Calculated properties

## NbSe5 in Cmcm
optB86b-vdW results
cell volume per atom: 25 A^3/atom

## Ag5In2 in Cccm
r²SCAN results
cell volume per atom: 19 A^3/atom

## Hf15Bi in P-6m2, treated as non-magnetic
r²SCAN results
cell volume per atom: 22 A^3/atom

## RbBaPS4 in Pnma
HSE06 results
cell volume per atom: 29 A^3/atom

## CuN3 in I41/amd
r²SCAN+rVV10 results
cell volume per atom: 11 A^3/atom

## Mg3HgTe4 in P-43m
HSE06 results
cell volume per atom: 34 A^3/atom

## CeCr(BO3)2 in R-3
r²SCAN+U results
cell volume per atom: 11 A^3/atom

## LaIrO3 in Pnma
r²SCANh results
cell volume per atom: 13 A^3/atom

## Zr6NiSb2 in P-62m
r²SCAN results
cell volume per atom: 21 A^3/atom

## Y3Pt in Pnma
GGA-PBEsol results
cell volume per atom: 27 A^3/atom

## PdCu6 in R-3m
r²SCAN results
cell volume per atom: 12 A^3/atom

## Y3Hf(PO4)4 in P1
r²SCAN results
cell volume per atom: 11 A^3/atom

## CaSiN2 in Pbca
HSE06 results
cell volume per atom: 12 A^3/atom
experiment: volume = 12.11 Å³/atom (150 K, diffraction)

## CaU2O6 in Immm
r²SCAN results
cell volume per atom: 13 A^3/atom

## Sc3PtZn2 in P-3m1
r²SCAN results
cell volume per atom: 18 A^3/atom

## Rb2SrZn2O4 in C2/m
r²SCAN results
cell volume per atom: 18 A^3/atom

## La24MgTi7O48 in Cm
HSE06 results
cell volume per atom: 16 A^3/atom

## Sc10Ga3Sb3 in P-62m
r²SCAN results
cell volume per atom: 22 A^3/atom

## Mg2CdWO6 in R3
r²SCAN results
cell volume per atom: 11 A^3/atom

## Mg2PdCd2 in I4/mmm
r²SCAN results
cell volume per atom: 19 A^3/atom

## Ru3P2 in P-3m1
r²SCAN results
cell volume per atom: 14 A^3/atom

## HgCd2Te2S in Imm2
r²SCAN+rVV10 results
cell volume per atom: 31 A^3/atom

## LaNi5Si2 in Immm
r²SCAN results
cell volume per atom: 14 A^3/atom

## TlNd3Te2 in Pnma
r²SCAN results
cell volume per atom: 32 A^3/atom

## Bi3InS6 in R3m
rev-vdW-DF2 results
cell volume per atom: 25 A^3/atom

## BeZnSn2As4 in I-4
HSEsol results
cell volume per atom: 23 A^3/atom

## SrMg2O3 in Immm
HSE06 results
cell volume per atom: 12 A^3/atom

## Ba3NiRuIrO9 in P-3m1
r²SCAN results
cell volume per atom: 14 A^3/atom

## KSi2P3 in C2/c
r²SCAN results
cell volume per atom: 23 A^3/atom
experiment: volume = 22.44 Å³/atom (296 K, diffraction)

## Mg8Hg3RuS12 in P1
r²SCAN results
cell volume per atom: 23 A^3/atom

## Hf2Ti2N3 in C2/m
GGA-PBEsol results
cell volume per atom: 12 A^3/atom

## hexagonal Bi2Ge2Te5
r²SCAN+rVV10 results
cell volume per atom: 31 A^3/atom